Calculated properties

crystal; symmetry; theory; remark; result; experimental value
Ni3CoTe8; R-3; DFT-r2SCAN; -; "maximum on-site magnetic moment 1.04 Bohr magnetons; spontaneous magnetization 0.01 T; magnitude of the spin polarisation P at the Fermi energy 39 %; energy of the lowest non-ferromagnetic order relative to the ferromagnetic state -31 meV per magnetic atom"; -
K8Na7MoC16; Pm; DFT-r2SCAN; the magnetic order is undecided; "maximum on-site magnetic moment 0.19 Bohr magnetons; spontaneous magnetization 0.02 T"; -
Fe4CoAl; P4/mmm; DFT-r2SCAN; -; "maximum on-site magnetic moment 2.91 Bohr magnetons; spontaneous magnetization 1.97 T; magnitude of the spin polarisation P at the Fermi energy 47 %; energy of the lowest non-ferromagnetic order relative to the ferromagnetic state 5 meV per magnetic atom"; -
LaMn2AuTe2O12; C2/c; r2SCAN+U; -; "maximum on-site magnetic moment 3.25 Bohr magnetons; spontaneous magnetization 0.00 T; energy of the lowest non-ferromagnetic order relative to the ferromagnetic state -8 meV per magnetic atom"; -
Sr15Ti16N32; P4mm; DFT-r2SCAN; the magnetic order is undecided; "maximum on-site magnetic moment 0.06 Bohr magnetons; spontaneous magnetization 0.01 T; magnitude of the spin polarisation P at the Fermi energy 15 %"; -
Ba2Ni; C2/m; r2SCAN+rVV10; -; "maximum on-site magnetic moment 0.37 Bohr magnetons; spontaneous magnetization 0.00 T; magnitude of the spin polarisation P at the Fermi energy 0.00 %; energy of the lowest non-ferromagnetic order relative to the ferromagnetic state -8 meV per magnetic atom"; -
Cs5Th4Ir12Si8B4; Cmmm; r2SCAN+rVV10; the magnetic order is undecided; "maximum on-site magnetic moment 0.11 Bohr magnetons; spontaneous magnetization 0.01 T; magnitude of the spin polarisation P at the Fermi energy 5 %"; -
GdAlTiO5; Pbam; r2SCAN+U; the magnetic order is undecided; maximum on-site magnetic moment 6.87 Bohr magnetons; -
GdLu2H3O3; Imm2; DFT-r2SCAN; -; "maximum on-site magnetic moment 6.84 Bohr magnetons; spontaneous magnetization 0.00 T; energy of the lowest non-ferromagnetic order relative to the ferromagnetic state -2 meV per magnetic atom"; -
Zn16ReP7N24; Pm; r2SCANh; -; "maximum on-site magnetic moment 0.71 Bohr magnetons; spontaneous magnetization 0.05 T"; -
orthorhombic SrTcO3; -; DFT-HSE06; -; "maximum on-site magnetic moment 1.61 Bohr magnetons; spontaneous magnetization 0.00 T; energy of the lowest non-ferromagnetic order relative to the ferromagnetic state -298 meV per magnetic atom"; ordered moment 2.13 μB (for Tc, at a low temperature)
Ti7Rh10Ga3; P4/mmm; DFT-r2SCAN; -; "maximum on-site magnetic moment 0.36 Bohr magnetons; spontaneous magnetization 0.00 T; magnitude of the spin polarisation P at the Fermi energy 0.00 %; energy of the lowest non-ferromagnetic order relative to the ferromagnetic state -5 meV per magnetic atom"; -